According to r²SCAN, magnesium iron tantalum oxide (MgFeTa$_4$O$_{12}$) (Cmmm, No. 65) has a formation energy of -2.94 eV/atom.
According to r2SCAN+rVV10, AsCuGeTe (R3m, No. 160) has a formation energy of -0.04 eV/atom.
According to r²SCAN, NiOsSb4 (P21/c) has a formation energy of -0.08 eV/atom.
According to HSE06, La3AlO6 (Cmc21) has a formation energy of -3.47 eV/atom.
At the r²SCAN level, filled skutterudite Fe$_4$LaSb$_{12}$ shows a formation energy of -0.14 eV/atom.
At the r2SCAN+rVV10 level, As$_2$Ba$_4$Ca$_8$Rb$_3$Si$_5$ (P4/mmm, No. 123) shows a formation energy of -0.63 eV/atom.
According to r²SCAN, lanthanum magnesium silicide (La$_4$MgSi$_4$) (Pnma, No. 62) has a formation energy of -0.56 eV/atom.
At the r2SCAN+rVV10 level, B$_6$In$_2$Mo$_3$Nb$_3$Tl (Immm, No. 71) shows a formation energy of -0.53 eV/atom.
According to r²SCAN, Li$_2$Na$_2$O$_6$TeZn (Fddd, No. 70) has a formation energy of -1.74 eV/atom.
At the HSE06 level, lanthanum zinc palladium oxide (La$_2$ZnPdO$_6$) (P2$_1$/c, No. 14) shows a formation energy of -2.24 eV/atom.
According to r²SCAN, sodium tantalum carbide (Na$_2$Ta$_6$C$_7$) (R-3m, No. 166) has a formation energy of -0.40 eV/atom.
At the r²SCAN level, rhodium platinum silicide (Rh$_2$Pt$_8$Si$_5$) (I4/mmm, No. 139) shows a formation energy of -0.81 eV/atom.
According to r2SCAN+rVV10, intermetallic CsNaTa$_{26}$Bi$_4$ (P4mm, No. 99) has a formation energy of -0.01 eV/atom.
According to r²SCAN, TaVSi (Pnma) has a formation energy of -0.68 eV/atom.
At the r²SCAN level, Cs7Pd12S16 (Pmm2) shows a formation energy of -0.83 eV/atom.
According to r²SCAN, tantalum cobalt silicide (TaCoSi) (Pnma, No. 62) has a formation energy of -0.68 eV/atom.
According to r2SCAN+rVV10, zinc gold fluoride (ZnAuF$_7$) (Pmma, No. 51) has a formation energy of -1.54 eV/atom.
At the r²SCAN level, silver iron oxide (AgFeO$_2$) (Pna2$_1$, No. 33) shows a formation energy of -1.08 eV/atom.
At the r²SCAN level, Ni4ZnGe3 (R3) shows a formation energy of -0.20 eV/atom.
At the r²SCAN level, NaSc3Ti6Ta4NS25 (P3) shows a formation energy of -1.48 eV/atom.
According to r²SCAN, Sr3Mg4Si4 (I4/mmm) has a formation energy of -0.43 eV/atom.
At the r²SCAN level, F$_4$O$_2$Pb$_2$Ti (Aea2, No. 41) shows a formation energy of -2.77 eV/atom.
According to r²SCAN, V17Si40 (C2) has a formation energy of -0.34 eV/atom.
According to optB86b-vdW, GeTe (P-31c, No. 163) has a formation energy of -0.07 eV/atom. In experiments on GeTe (R3m), the formation enthalpy is -49.5 kJ/mol (powder, 298 K).
According to r2SCAN+rVV10, beta-Ag$_2$Te (P2$_1$/c, No. 14) has a formation energy of -0.04 eV/atom. As measured, it has a formation enthalpy of -36 kJ/mol, or -0.124 eV/atom (298.15 K).
According to r²SCAN, manganese scandium nitride (Mn$_3$ScN$_4$) (Pm-3m, No. 221) has a formation energy of -0.94 eV/atom.
At the r²SCAN level, Li$_2$O$_7$S$_2$ (Pnma, No. 62) shows a formation energy of -1.77 eV/atom.
According to r²SCAN, Li2BeSiC2 (I-42d) has a formation energy of -0.06 eV/atom.
At the r²SCAN level, erbium molybdenum carbide (ErMo$_{15}$C$_8$) (P1, No. 1) shows a formation energy of -0.14 eV/atom.
At the r²SCAN level, palladium copper germanide (PdCu$_{47}$Ge$_6$) (P1, No. 1) shows a formation energy of 0.00 eV/atom.
At the r2SCANh level, Au$_2$Ge$_9$In$_{22}$S$_{44}$ (P-1, No. 2) shows a formation energy of -0.55 eV/atom.
At the r²SCAN level, elpasolite F$_6$InNaRb$_2$ shows a formation energy of -3.02 eV/atom.